DFT results

With r2SCAN+D3(BJ)-ATM, we obtain for Ga4ScAlN6 (Cm, monoclinic) (remark: doubtful) a directionally averaged hole effective mass (harmonic mean) of 0.588 m_e. Calculations on Sn2GeSiO8 (C2) (-1.5% biaxial strain in the (001) plane) with GGA-PBEsol yield a strain energy E_s of 0.647 meV/atom and a mean in-plane stress σ_∥ (positive = tensile) of -0.124 GPa. With r²SCAN, we obtain for Ca3SiSe (Imma, orthorhombic) a theoretical E_g (direct) of 0.713 eV. With GGA-PBEsol, we obtain for KLiH2S2 (P-4m2, tetragonal) (under 4 GPa pressure) a m_e* of 0.47 m_e. Calculations on ordered Sn0.2Si0.8C (I-4m2, tetragonal) (applied [100]–[001] shear of +5.4%) with HSE yield a theoretical E_g (direct) of 2.057 eV. With r²SCAN, we obtain for NiAs-type NiBi (P63/mmc) (-1% uniaxial strain along [0001]) a wavenumber of the lowest-lying optical phonon at the Brillouin zone centre (negative if imaginary) of 92.58 cm^-1. Calculations on GaAlBN3 (P3m1, trigonal) (under 4.5 GPa pressure) with GLLB-SC yield a m_e* of 0.37 m_e. With r²SCAN, we obtain for Zr2Mo2C3Si (P63mc) (+1.5% uniaxial strain along [1-100]) a V/N of 13.0 Å^3/atom. Calculations on Mg2CdZnO4 (P4mm, tetragonal) with RPBE yield a wavenumber of the lowest-lying optical phonon at the Brillouin zone centre (negative if imaginary) of 103.3 cm^-1. With PET-MAD-S 1.6 (machine-learned potential), we obtain for cooperite (platinous sulfide) a wavenumber of the lowest-lying optical phonon at the Brillouin zone centre (negative if imaginary) of 107.7 cm^-1. Calculations on cubic perovskite BaMoO3 (Pm-3m, cubic) with r²SCAN yield a N(E) within ~0.2 eV of E_F of 0.384 states/eV per atom, a G_VRH of 101.1 GPa, a Hill-averaged Young's modulus of 258.3 GPa, an elastic constant C11 of 345.7 GPa, an elastic constant C12 of 118.2 GPa and an elastic constant C44 of 93.39 GPa. Measurements on BaMoO3 (Pm-3m) find a shear modulus of 94 GPa (cubic perovskite). With HSE06@PBE, we obtain for ZrPtS2Se2 (P3m1) a theoretical E_gap of 1.03 eV. Calculations on β-bismuth(I) iodide with rVV10 yield a wavenumber of the lowest-lying optical phonon at the Brillouin zone centre (negative if imaginary) of 21.43 cm^-1. With CHGNet 0.3.0 (machine-learned potential), we obtain for copper monoxide (CuO) (P42/mmc, tetragonal) (under 8 GPa pressure) a V/N of 10.4 Å^3/atom. In experiments on CuO (C2/c) at ambient pressure, the volume is 10.13 Å³/atom (diffraction). With PET-OMAD-S (machine-learned potential), we obtain for ordered Sn0.5Ge0.25Si0.25 (R3m, rhombohedral) a V/N of 27.7 Å^3/atom. With GGA-PBE, we obtain for ZrSiO4 (Cmmm) (at 6 GPa) a directionally averaged hole effective mass (harmonic mean) of 1.713 m_e.